DFT results

Calculations on orthorhombic HfTaB₂ [Amm2] with DFT (r2SCAN) yield an average volume per atom of 12.0 A^3/atom. Calculations on cubic WPtBe₄ [F4̄3m] with DFT (r2SCAN) yield an average volume per atom of 10.3 A^3/atom. With DFT (r2SCAN), we obtain for orthorhombic PdSn₄ [Ccce] a net magnetic moment μ of 0.00 Bohr magnetons per atom. Calculations on Si2B7P7 [R3m] with DFT (r2SCAN) yield a static dielectric constant κ of 9.7. With DFT (r2SCAN), we obtain for the (211) surface of Li3La3Bi4 [I-43d] (remark: may be polar) a surface energy per unit area of 0.60 J m⁻². Calculations on tetragonal BeZnSn₂As₄ [I4̄] with DFT (r2SCAN) yield a κ_ph,a (300 K, r2SCAN BTE) of 19.27 W m-1 K-1, a phonon thermal conductivity along b at 300 K from r²SCAN Boltzmann transport calculations of 19.27 W m-1 K-1, a r2SCAN BTE lattice thermal conductivity along c at 300 K of 16.63 W m-1 K-1, a κ-weighted median phonon MFP (r2SCAN, BTE, 300 K) of 211.3 nm, a directionally averaged lattice thermal conductivity κ_l at 300 K for a monoisotopic composition (Peierls–Boltzmann equation, r2SCAN) of 19.46 W m-1 K-1 and a proportion of heat-carrying phonon scattering due to four-phonon interactions in an r2SCAN BTE calculation at 300 K of 10.1 %. Calculations on cubic titanium trialuminide with DFT (PBEsol) yield a formation energy of -0.37 eV per atom. Experiment gives TiAl3 (I4/mmm) a formation enthalpy of -148 kJ/mol, or -0.383 eV per atom (at 298 K, by direct reaction calorimetry). With DFT (r2SCAN), we obtain for cubic Mg₆GeO₈ [Fm3̄m] an average volume per atom of 9.8 A^3/atom. With r2SCAN+rVV10, we obtain for orthorhombic Na₂Li₂Ca₈BiSb₃O₄ [Pmmm] a formation energy of -1.88 eV per atom. Calculations on orthorhombic ZrGe₃ [Cmcm] with isotropic Eliashberg theory in r2SCAN yield a superconducting transition temperature from isotropic Eliashberg theory of 0.4 K. With r2SCAN+D4, we obtain for orthorhombic aluminum monobromide (AlBr) [Cmcm] a net magnetic moment μ of 0.00 Bohr magnetons per atom. With r2SCAN+U, we obtain for MgRh2TiO6 [R3] a bulk modulus of 214 GPa.